Calculated properties

| Crystal | Symmetry | System | Method | Remark | Result | measured |
|---|---|---|---|---|---|---|
| SrRu₂O₈ | I4̄ | - | r2SCAN | - | average volume per atom 16 A^3/atom | - |
| mullite-type Bi₂Al₄O₉ | - | - | r2SCAN | - | bulk modulus B 122 GPa | bulk modulus = 122 GPa (synchrotron powder XRD in diamond anvil cell) |
| NaLiMgSnSe₄ | I4̄ | - | r2SCAN+rVV10 | - | bulk modulus B 27 GPa | - |
| HfNbO4 | P21/c | - | r2SCAN | the magnetic order is undecided | maximum local magnetic moment 0.50 μB; spontaneous magnetization 0.17 T; magnitude of the spin polarisation of the Fermi-level density of states 100 %; energy gain of the FM state over the most stable alternative spin configuration 0.0 meV per magnetic atom | - |
| orthorhombic Ca₂Sn | - | - | r2SCAN | - | average volume per atom 32 A^3/atom | - |
| YO(OH) | I4/m | - | r2SCAN | - | crystal density 3.35 g/cc; decomposition energy ΔE_d (compound minus competing phases) 87 meV per atom; cohesive energy per atom 5.81 eV/atom | - |
| Rh₅Ge₃ (010) | Pbam | - | r2SCAN | - | surface energy 1.7 J m⁻² | - |
| Al4B6O15 | R3 | - | a fit to the RPA's screening (on r2SCAN's bands) | - | range-separation parameter of the model dielectric function 1.44 Å⁻¹ | - |
| RbHf₅Zr₂N₈ | P6̄m2 | - | r2SCAN | - | net magnetization 0.0 μ_B/atom | - |
| CaMgTe₂ | I4̄2d | - | HSE06 | - | computed band gap 3.5 eV | - |
| Ni₃PtN (100) | Pm3̄m | no spin | PBEsol | - | surface energy 1.9 J m⁻² | - |
| NiZnSb | F-43m | (111) surface, no spin | r2SCAN | - | surface energy 1.0 J m⁻² | - |
| Pd₂Cd₃ | Immm | - | r2SCAN+rVV10 | - | ΔH_f -0.4 eV/atom | - |
| BaSc₈As₂Se₈ | P2/m | - | r2SCAN | - | surface energy γ of the lowest-energy face in its most stable termination 0.49 J m⁻² | - |
| Ba₃IrO₆ | P2₁/c | - | HSE06 | - | computed band gap 1.9 eV | - |
| Ni₂V₄MoO₁₅ | C2/m | - | r2SCAN+U+rVV10 | - | average volume per atom 11 A^3/atom | - |